Ga₂PtLi (Fm3̄m), compare: mixture; DFT-PBEsol; electronic band gap from the PBE functional revised for solids (PBEsol): 0.00 eV
ordered TlI₁.₅Br₀.₅ (I4mm); DFT-r2SCAN; ρ: 5.67 g cm⁻³; ΔE vs. competing phases: 13 meV atom⁻¹; crystal binding energy relative to isolated atoms: 2.12 eV/atom
SnTiZr₂O₈ (P2); DFT-HSE06; total magnetic moment per atom: 0.00 μB per atom
BaNa₂Rb₂P₂ (R3̄m); r2SCAN+rVV10; V/N: 30.2 Å³ per atom
HfLuKSe₄ (P2/m); DFT-r2SCAN; total magnetic moment per atom: 0.00 μB per atom
NaBaCoH6 (P4/nmm); DFT-r2SCAN (remark: without LO-TO splitting); highest optical phonon frequency at Γ: 1892 1/cm
Cs2NaGaAs2 (Ibam); vdW-DF3-opt2; heat of formation: -0.56 eV/atom
Tl₆Ba (R3̄m); DFT-r2SCAN; total magnetic moment per atom: 0.00 μB per atom
CaLa3P2Se2 (R-3m); DFT-r2SCAN; V/N: 27.7 Å³ per atom
perovskite ScHoO₃; GW (G0W0@r2SCAN) (remark: 4f levels left out); calculated energy band gap: 7.19 eV; vs experiment: ScHoO3 (Pnma): band gap 5.95 eV (film, ellipsometry)
BiCl₃ (Immm); DFT-HSE06; calculated energy band gap: 2.91 eV
NbCeSrKO₆ (F4̄3m); r2SCAN+rVV10; ρ: 5.12 g cm⁻³; ΔE vs. competing phases: 85 meV atom⁻¹; crystal binding energy relative to isolated atoms: 6.23 eV/atom
Tl₄TbLi₃ (Im3̄m); DFT-r2SCAN; V/N: 23.2 Å³ per atom
elpasolite InNaCs₂F₆; DFT-HSE06; calculated energy band gap: 7.82 eV
SrRa₂I₆ (P3̄m1); r2SCAN+rVV10; V/N: 47.2 Å³ per atom
Ca₅Na₂I₁₂ (C2/m); DFT-r2SCAN; V/N: 41.3 Å³ per atom
ordered WSe₁.₅S₀.₅ (P6̄m2); optB86b-vdW; heat of formation: -0.63 eV/atom
GaBeAu₂Ca (P4/nmm); DFT-r2SCAN; V/N: 18.8 Å³ per atom
In₂Cd₇Te₁₀ (C2); a fit to the RPA's screening (on r2SCAN's bands); inverse screening length: 1.12 Å⁻¹
PmTeCl (P4/nmm); r2SCAN+rVV10 (remark: 4f moments left out); total magnetic moment per atom: 0.00 μB per atom
ReAgCa₂O₆ (P2₁/c), temperature: 300; Boltzmann equation in PET-OMAD, on a structure that the potential relaxed and DFT didn't; relative coherence contribution to the lattice thermal conductivity at 300 K (BTE, machine-learned potential): 46 %; 4-phonon scattering normalised by total scattering for heat-transporting modes at 300 K (phonon Boltzmann equation, MLFF): 14 %; MFP below which phonons contribute 50% of κ_lat at 300 K (ML potential, BTE): 1.7 nm
Cu₄KP₂ (P6₃/mmc); r2SCAN+rVV10; ρ: 5.18 g cm⁻³; ΔE vs. competing phases: -9 meV atom⁻¹; crystal binding energy relative to isolated atoms: 3.76 eV/atom; density of states at the Fermi level: 0.23 per eV per atom
ScAgRb₄F₁₀ (P4/mmm); r2SCAN+rVV10; heat of formation: -2.90 eV/atom
Th₂SbN₂ (I4/mmm); DFT-r2SCAN; total magnetic moment per atom: 0.00 μB per atom
TiPN₃ (C2/c); DFT-r2SCAN; ρ: 3.83 g cm⁻³; ΔE vs. competing phases: -94 meV atom⁻¹; crystal binding energy relative to isolated atoms: 5.58 eV/atom
Cu₄Sr₃ (R3̄m); DFT-r2SCAN; electrical resistivity at 300 K: 11.4 μΩ cm
HfNa₂Se₃ (C2/m); r2SCAN+rVV10; ρ: 5.49 g cm⁻³; ΔE vs. competing phases: -130 meV atom⁻¹; crystal binding energy relative to isolated atoms: 4.37 eV/atom
SnCa₃N (Pnma); r2SCAN+rVV10; heat of formation: -0.96 eV/atom
Os₃Nb (P6₃/mmc); PET-OMAD, Reuss's bound at 300 K (on a structure that the potential relaxed and DFT didn't); MLIP-predicted bulk modulus (Reuss average) at 300 K: 307 GPa
Al₁₆Pt₇Li₆ (Fm3̄m); DFT-r2SCAN; calculated energy band gap: 0.00 eV
Ruddlesden-Popper Ba2PbO4 (I4/mmm); r2SCAN+rVV10; heat of formation: -2.28 eV/atom
Mg₂Sb (F4̄3m); r2SCAN, from the optical spectrum; free-carrier plasma energy: 5.98 eV